DFT results

We ran PBEsol+DMFT on TiBaLi2O4 (I-42m) and found that its largest long-lived d-shell local moment in the paramagnetic state is 0.028 μB and its maximum instantaneous local moment of a d shell is 1.223 μB.

When ScSbCr2O6 (R3) is calculated with DFT (PBEsol) (remark: not the ground state; doubtful: two programs disagree under PBEsol), the largest atomic spin magnetic moment is 2.501 μB.

We ran rMS-RPBEl on NbPt2 (Immm) (+1% uniaxial strain along [010]) and found that its N(E) within ~0.2 eV of EF is 0.506 states/eV per atom, its average electron speed at the Fermi level is 6.509 10⁵ m/s, its ΔE vs. the undeformed cell is 1.114 meV per atom and its uniaxial tensile stress (negative in compression) is 2.340 GPa.

When V6WMo (P4/mmm) is calculated with PET-OMAD-S (machine-learned potential), the K0 is 191 GPa.

We ran DFT-LDA on RbTlS (P3m1) and found that its computed electronic band gap is 1.45 eV.

When NiRh2Sb (I4/mmm) is calculated with DFT (PBEsol), the magnetization M is 0.08 μ_B/atom.

When GeSn2 (P3m1) (+3% uniaxial strain along [0001]) is calculated with r2SCAN meta-GGA (remark: without LO-TO splitting), the highest optical phonon frequency at Γ is 217 cm-1.

When ordered HgAs1.5P0.5 (Pc) is calculated with HSE06 hybrid DFT, the conduction-band effective mass is 0.20 m0.

When Cd4SSeTe2 (P3m1) is calculated with DFT (PBEsol) (remark: without LO-TO splitting), the highest optical phonon frequency at Γ is 265 cm-1.

When VTe2 (P6_3mc) is calculated with r2SCAN+D3(BJ), the lowest zone-centre optic mode frequency (negative when imaginary) is -29.90 cm-1.

When CuNiRh (P4mm) is calculated with r2SCAN meta-GGA, the volume per atom is 12.1 Å^3/atom.

When Ag2PdSn (Amm2) (on the lattice of Ag2InSn) is calculated with SG4, the N(E) within ~0.2 eV of EF is 0.367 states/eV per atom and the average electron speed at the Fermi level is 6.242 10⁵ m/s.

We ran HSE06+BSE on Al2Bi2SrO7 (R32) and found that its binding energy Eb of the lowest-energy direct exciton is 0.708 eV, its optical gap (lowest bright exciton) is 3.895 eV and its refractive index n at 589 nm with electron-hole interaction is 2.049.

We ran DFT (PBEsol) on Ga7NSb6 (I-4m2) (constrained to the Ga7NAs6 lattice) and found that its N(E) within ~0.4 eV of EF is 0.122 states/eV per atom.

We ran DFT (PBEsol) on stannite SnCdCu2S4 (I-42m) (ε_[100] = +1.2%, uniaxial) and found that its volume per atom is 20.7 Å^3/atom.

We ran HSE06 hybrid DFT on Pt5Mg (Cmmm) and found that its N(E) within ~0.2 eV of EF is 0.511 states/eV per atom.

When Ga2VTa (Amm2) (under biaxial strain of -0.8% in the (001) plane) is calculated with HSE06 hybrid DFT, the computed electronic band gap is 0.00 eV.

We ran HSE06 hybrid DFT on ordered SrSe0.75Te0.25 (I4/mmm) and found that its computed minimum direct band gap is 2.891 eV.

When D022 Al3Ta ((001) biaxial strain, ε∥ = +2%, ε⊥ = 0) is calculated with HSE06 hybrid DFT, the lowest zone-centre optic mode frequency (negative when imaginary) is 158.3 cm-1.

We ran HSE06 hybrid DFT on SnNi2Zr2 (Cmmm) (under biaxial strain of +0.75% in the (010) plane) and found that its N(E) within ~0.2 eV of EF is 0.456 states/eV per atom, its ΔE vs. the undeformed cell is 1.573 meV per atom and its ⟨σ∥⟩ (tension positive) is 1.844 GPa.

When O1-NiO2 (P-3m1) (+3.6% shear strain between [1-100] and [0001]) is calculated with HSE06+D3 (remark: without LO-TO splitting), the highest optical phonon frequency at Γ is 711 cm-1.

In experiments on unstrained CdS (F-43m), the volume is 24.81 Å³/atom (diffraction). We ran Stillinger-Weber (force field) on hawleyite (CdS) (ε_[110] = +2%, uniaxial) and found that its volume per atom is 25.1 Å^3/atom.

We ran r2SCAN meta-GGA on In4BAs3Sb2 (R3m) and found that its N(E) within ~0.2 eV of EF is 0.072 states/eV per atom.

We ran MACE-MPA-0 (machine-learned potential) on Ni3PtGe2 (P4mm) and found that its volume per atom is 13.3 Å^3/atom.

When NiYP2 (I-4m2) is calculated with DFT-LDA, the N(E) within ~0.2 eV of EF is 0.308 states/eV per atom and the average electron speed at the Fermi level is 6.124 10⁵ m/s.

We ran DFT (PBEsol) on ordered Mo0.25W0.75Se3 (R-3) and found that its Voigt–Reuss–Hill shear modulus is 61.15 GPa, its VRH-averaged elastic modulus E is 149.9 GPa, its maximum zone-centre phonon frequency ω_max of the modelled cell is 272.1 cm-1, its enthalpy of mixing ΔH_mix from the Im-3 end members WSe3 and MoSe3 is 0.212 meV per atom, its Poisson's ratio (Hill) is 0.226 and its longitudinal wave speed cL in a polycrystal is 4.742 km/s.

When Hf3CP2 (Immm) is calculated with DFT (PBEsol) (remark: without LO-TO splitting), the highest optical phonon frequency at Γ is 530 cm-1.

We ran evGW0@r2SCAN on Al3Sc3N2O6 (C2/m) and found that its computed electronic band gap is 5.19 eV.

When Ga8P4As3Sb (P3m1) is calculated with PET-MAD-S 1.6+D3(BJ) (machine-learned potential), the formation energy per atom is -0.41 eV per atom.

We ran r2SCAN meta-GGA on MgLuPO (R-3m) and found that its lowest zone-centre optic mode frequency (negative when imaginary) is 85.31 cm-1, its relative permittivity εr (electronic contribution, averaged over directions) is 6.237, its directionally averaged long-wavelength refractive index is 2.497 and its ne − no is 0.066.

We ran SevenNet-0 (machine-learned potential) on InZnSr4 (P4/mmm) (ε_[001] = -2.4%, uniaxial) and found that its lowest zone-centre optic mode frequency (negative when imaginary) is 24.60 cm-1.

When Sn2GeSi5 (P3m1) (-1.6% biaxial strain in the (0001) plane) is calculated with DFT (PBEsol), the lowest zone-centre optic mode frequency (negative when imaginary) is 43.77 cm-1.